How well do first-principles methods describe LaIr2Ge2 (P4/nmm)?

Lattice constant c. Calculations give 10.17 Å with r²SCAN. In the lab it is 10.134 Å (CaBe2Ge2 type).

Band gap. Calculations give 0.00 eV with HSE, 0.00 eV with r²SCAN, 0.00 eV with OFR2, 0.00 eV with r2SCAN+rVV10, 0.00 eV with r2SCAN-L, 0.00 eV with SOGGA, 0.00 eV with optB88-vdW, 0.00 eV with DFT-LDA and 0.00 eV with GGA-PBEsol. Experiment gives 0 eV (a metal, no gap).

Lattice constant a. Calculations give 4.289 Å with r²SCAN. Experiment gives 4.273 Å (CaBe2Ge2 type).

Superconducting temperature. Calculations give 1.8 K with isotropic Eliashberg theory in r2SCAN, 1.3 K with Eliashberg theory (on r2SCAN's linear response, with PBEsol's spin-orbit correction), by isotropic Eliashberg theory and 1.9 K with anisotropic Eliashberg theory in r2SCAN. Measurements give 1.5 K.